Calculations on Ca₃SnTe₄ (Pm3̄m) with PBEsol yield an enthalpy of formation of -1.3 eV/atom.
Calculations on a (0001) slab of Ag₂In₃ (around 12 angstroms thick, outermost indium swapped out for antimony) with LDA yield a calculated band gap of 0.0 eV.
Calculations on the tetragonal germanium dioxide (100) surface (6.7 Å thin film) with PBE+D3(BJ) (remark: doubtful: it includes the strain energy of another functional's geometry) yield a γ_surf of 1.2 J/m².
Experimentally, ZnAs (Pbca) has a band gap of 0.9 eV (diffuse reflectance). Calculations on zinc monoarsenide (Pbca) with HSE06@PBE yield a calculated band gap of 0.9 eV.
Calculations on the AlInNSb (112̄0) surface (R3m) (7.7 Å thin film) with LDA yield a conduction band minimum below the vacuum level of 4.7 eV.
With r2SCAN, we obtain for Al2Ga2P3As (Amm2) an atomic volume of 21 Å³/atom.
With HSE06, we obtain for the BiN₃Sc₂ (010) surface (Immm) (4.8 Å thin film) a calculated minimum vertical band gap of 2.932 eV.
With PBEsol, we obtain for an As_Se center (site 2 of 2) in a sheet of Al₆SSe₃Te₂ (1 of 9 replaced) a calculated maximum bandgap in the neighbourhood of the Fermi energy of 1.281 eV and a calculated E_LUMO − E_HOMO of 0.221 eV.
Experimentally, bulk AgGaS2 (I-42d) has a band gap of 2.6 eV. Calculations on the (110) surface of chalcopyrite AgGaS2 (I-42d) (6.1 Å film) with LDA yield a calculated band gap of 1.9 eV.
Calculations on barium monosilicide (Cmcm) with SCAN yield an average DOS within approximately ±0.2 eV of the Fermi level of 0.249 states/eV per atom.
With LDA, we obtain for O₅TiW (Pmn2₁) an average electron effective mass of 0.79 m0.
With RPBE, we obtain for the HgSe₂Zn (112̄0) surface (P3m1) (8.3 Å thin film) a calculated band gap of 1.3 eV.
With PBE, we obtain for Ge₂Si₂TiZr (P2) (remark: doubtful: it includes the strain energy of another functional's geometry) an enthalpy of formation of -0.5 eV/atom.
With HSE06, we obtain for Cu₃NbSSe₃ (R3m) a calculated maximum bandgap in the neighbourhood of the Fermi energy of 2.220 eV and a calculated E_LUMO − E_HOMO of 2.220 eV.
Calculations on a neutral Alᵢ center in AlAs₄In₄P (Cm) (30-site supercell, all Δμ = 0 relative to the elemental phases) with PET-OMat-S+D3(BJ) (machine-learned potential) yield an E_f of 2.2 eV.
With PBEsol, we obtain for the LaO₆Y₃ (010) surface (Cm) (7.3 Å thin film) a conduction band minimum below the vacuum level of 1.4 eV.
Calculations on a neutral V_Ga center (site 2 of 3) in AlGaSb₂ (Pm) (24-atom supercell) with LDA yield a calculated maximum bandgap in the neighbourhood of the Fermi energy of 0.394 eV and a calculated E_LUMO − E_HOMO of 0.000 eV.
With PBEsol, we obtain for the MgO₄Zn₃ (112̄0) surface (P3m1) (4.9 Å thin film) a conduction band minimum below the vacuum level of 4.0 eV.
Calculations on the MgP₂Sn (110) surface (I4̄2d) (8.4 Å thin film) with revTPSS (remark: doubtful: it includes the strain energy of another functional's geometry) yield a γ_surf of 0.7 J/m².
Calculations on AuCu₂Sn (Ama2) with PBE yield a cell parameter a of 4.443 Å, a lattice parameter b of 10.51 Å, a unit cell dimension c of 5.703 Å, a calculated density of 11.04 g cm⁻³, a nearest-neighbor distance averaged over all atoms of 2.658 Å and a smallest interatomic separation of 2.601 Å.
With r2SCAN, we obtain for MgTa2O6 (Amm2) (remark: doubtful) an average electron effective mass of 1.55 m0.
With PBE, we obtain for a neutral Zn-on-Cd antisite in ZnCdC2O6 (R-3) (40-atom cell, from the pure elements) an E_f of 0.0 eV.
As measured, MgS (Fm-3m) has a volume of 17.61 Å³/atom (diffraction). Calculations on B1 magnesium sulfide with PBEsol yield an atomic volume of 17 Å³/atom.
With MACE-MPA-0 (machine-learned potential), we obtain for the Ni₅Pd (100) surface (C2/m) (11.3 Å thin film) a γ_surf of 2.5 J/m².
Calculations on HfZrO4 (P-4m2) with HSE06@PBE yield a calculated maximum bandgap in the neighbourhood of the Fermi energy of 6.296 eV and a calculated E_LUMO − E_HOMO of 6.296 eV.
In the lab, Sb2Te3 (R-3m) shows a band gap of 0.3 eV (rhombohedral). With r2SCAN+D3(BJ), we obtain for rhombohedral antimony telluride a calculated maximum bandgap in the neighbourhood of the Fermi energy of 0.294 eV and a calculated E_LUMO − E_HOMO of 0.294 eV.
With PBEsol, we obtain for the rhodium (111) surface (Fm3̄m) (6.6 Å thin film) a nearest-neighbor distance averaged over all atoms of 2.630 Å, a geometric slab thickness excluding atomic radii of 4.258 Å and a smallest interatomic separation of 2.630 Å.
With PBE, we obtain for the (100) surface of FeCl2 (P42/mnm) (14.8 Å film) (remark: not the ground state) a nearest-neighbor distance averaged over all atoms of 2.418 Å, a geometric slab thickness excluding atomic radii of 14.40 Å and a smallest interatomic separation of 2.365 Å.
With PBEsol, we obtain for the silver antimony telluride (112̄0) surface (R3̄m) (8.6 Å thin film) an average DOS within approximately ±0.2 eV of the Fermi level of 0.180 states/eV per atom.
Calculations on TaWMo2S5Se3 (Pm) with PBE+D3(BJ) yield a calculated band gap of 0.0 eV.
With PBE+D3(BJ), we obtain for a two-dimensional crystal of 1T-platinum diselenide (P3̄m1) (5L) a cleavage energy E_cl of 0.7 J/m².
With LDA, we obtain for Br₃Cl₃Cs₂Sn (Fmm2) (remark: doubtful) a hole effective mass (harmonic mean over directions) of 0.871 m0.